Computed values

L21 ZrCo₂Sn by PBEsol (remark: doubtful) → spin polarization near E_F 54.18 %
α-molybdenum monoboride by PBEsol → enthalpy of formation -0.57 eV atom⁻¹ [measured: formation enthalpy = -103.9 kJ/mol (powder, 298 K)]
CdHg₂ZnTe₄ (I4̄) by MACE-MPA-0 (machine-learned potential) → atomic volume 35.0 Å^3/atom
SiO2 (P6222), -1.6% uniaxial strain along [0001] by BKS (force field) → E_strained − E_unstrained 1.107 meV/atom, longitudinal stress in uniaxial tension (+) or compression (−) -1.565 GPa
RbCl₃ (R3̄m) by PET-OMAD-S (machine-learned potential) (remark: without LO-TO splitting) → maximum zone-center phonon frequency (no LO-TO splitting) 269 cm^-1
LaCu₂O₄ (I4₁/a) by HSE06 → largest on-site spin moment 0.459 μB
1T-NbTe2 (P-3m1), -2.4% uniaxial strain along [11-20] by rVV10 → atomic volume 27.8 Å^3/atom [measured: unstrained NbTe2 (C2/m): volume = 26.20 Å³/atom (diffraction)]
C8H9NSe (P-1) by HSE06+D3 → atomic volume 10.7 Å^3/atom